rev-vdW-DF2 run on ordered GeSe0.5Te0.5 (space group P21/m, No. 11) finished: unit cell dimension a = 4.267 Å, cell length b = 4.085 Å, cell parameter along the c axis = 11.81 Å, theoretical density = 5.708 g/cm^3, nearest-neighbor distance averaged over all atoms = 2.689 Å, lattice angle β of the conventional cell = 96.04 degrees
AM05 run on Co5Si3 (space group P63/mcm, No. 193), v_Co^{0} (15-fold site), 32-site supercell finished: near-Fermi-level density of states (DOS, window half-width ≈ 0.4 eV) = 0.959 states/eV per atom, spin polarization around the Fermi energy = -32.29 %, total magnetic moment per cell = 8.335 μ_B, maximum local spin moment = 0.719 μ_B
HSE06 run on zinc aluminate spinel, Sn_Zn, 1 out of 8 finished: calculated width of the largest electronic gap close to E_F = 3.357 eV, calculated ε(lowest unoccupied) − ε(highest occupied) = 2.726 eV
HSE06 run on Cs4Fe2O5 (space group C2/c, No. 15), Mg_Fe, 1 out of 8 (remark: not the ground state; doubtful: it includes the strain energy of another functional's geometry) finished: substitution energy E_sub = 0.01 eV
r2SCAN run on Ti3Cr3CN5 (space group P3m1, No. 156), v_Cr^{0} (site 1 of 3), 48-atom simulation cell, with respect to the elemental phases (remark: not the ground state) finished: formation energy E_f = 3.54 eV
vdW-DF3-opt2 run on BaZrN2, (100)-oriented film, thickness: approx. 10 Å finished: CBM depth below vacuum = 1.94 eV
WC run on CaHgI2 (space group R-3m, No. 166) (remark: doubtful: it relaxed to a cell whose proportions differ from the given one's by over 8%) finished: ΔE_f = -1.29 eV atom⁻¹
r2SCAN+SOC run on BaAg2Al (space group P63/mmc, No. 194), Pd_Ag, 1 out of 16 finished: near-Fermi-level density of states (DOS, window half-width ≈ 0.4 eV) = 0.512 states/eV per atom
optB86b-vdW+SOC run on Rb3CrH6 (space group Fm-3m, No. 225), v_Rb^{0} (6-fold site), 40-site supercell finished: total magnetic moment per cell = 11 μ_B, maximum local spin moment = 2.740 μ_B, largest orbital moment magnitude on any atom = 0.270 μ_B
PET-OMat-S (machine-learned potential) run on CaLa3Pt2 (space group Pmc21, No. 26) finished: Hill shear modulus = 12.36 GPa, VRH Young's modulus = 34.15 GPa, Voigt-Reuss-Hill Poisson ratio ν_VRH = 0.381, polycrystalline longitudinal elastic wave velocity v_l = 2.813 km s⁻¹, polycrystalline transverse sound velocity = 1.232 km s⁻¹, Debye temperature from elastic wave velocities = 135.1 K
TASK run on MgV2O4 (space group I41/amd) finished: near-Fermi-level density of states (DOS, window half-width ≈ 0.4 eV) = 0.561 states/eV per atom, maximum local spin moment = 1.902 μ_B; vs measured: ordered moment 0.7 μB (for V, neutron diffraction)
MACE-MPA-0+D3(BJ) (machine-learned potential) run on ordered Al0.5In0.5O (space group I4mm, No. 107) finished: V/N = 15.2 Å³/atom
r2SCAN run on ErSF (space group P4/nmm, No. 129) (remark: not the ground state) finished: V/N = 16.0 Å³/atom; vs measured: volume 15.94 Å³/atom (diffraction)
SevenNet-l3i5 (machine-learned potential) run on Sr3Ga3Si2SbO14 (space group P321, No. 150) finished: ΔE_f = -2.47 eV atom⁻¹
HSE06 run on LiGaSi2O6 (space group C2/c, No. 15), Sb_Si, 1 out of 8 finished: unit cell dimension a = 9.698 Å, cell length b = 8.819 Å, cell parameter along the c axis = 5.304 Å, ⟨d_NN⟩ (dopant site, 4-fold coordination) = 1.956 Å, change in cell volume per atom = 3.598 %
PET-OMat-S (machine-learned potential) run on Cu2Ag3Al4 (space group Fmm2) finished: ΔE_f = -0.06 eV atom⁻¹
HSE12s run on ScZn2Ga (space group P4/mmm), Ge substituting for Ga, 12.5% Ge finished: near-Fermi-level density of states (DOS, window half-width ≈ 0.4 eV) = 0.415 states/eV per atom
PBEsol run on Cs2CaSe2 (space group C2/c), P substituting for Se, 1 in 12 finished: calculated ε(lowest unoccupied) − ε(highest occupied) = 0.395 eV
r2SCAN+D3(BJ) run on ordered PtTe0.125Se0.875 (space group R3m, No. 160) finished: near-Fermi-level density of states (DOS, window half-width ≈ 0.4 eV) = 0.472 states/eV per atom, energy of mixing ΔE_mix (reference states: PtTe and PtSe, both in space group R-3m) = -0.494 meV atom⁻¹
HSE06 run on YPdAs2 (space group C2/m, No. 12), Zn_Pd, 1 out of 8 (remark: doubtful: the cell isn't fully relaxed) finished: near-Fermi-level density of states (DOS, window half-width ≈ 0.4 eV) = 0.416 states/eV per atom
PET-OMAD-S (machine-learned potential) run on Y5AuTe4 (space group I4/m, No. 87) finished: V/N = 27.5 Å³/atom
r2SCAN run on La4SnPTe2 (space group P2/m, No. 10), P_Te^{0} (site 2 of 2), 32-site supercell finished: mean outward relaxation of the nearest neighbours around the defect = -0.165 Å, maximum host-atom displacement = 0.177 Å
PBEsol run on CaMgP2Se6, isolated sheet finished: CBM depth below vacuum = 4.13 eV
PBEsol run on MnPt6Ni5 (001) surface (space group P2/m, No. 10), 6.5 Å thick film finished: nearest-neighbor distance averaged over all atoms = 2.577 Å, film thickness measured between the outermost atomic centers = 4.288 Å, separation of the closest pair of atoms = 2.569 Å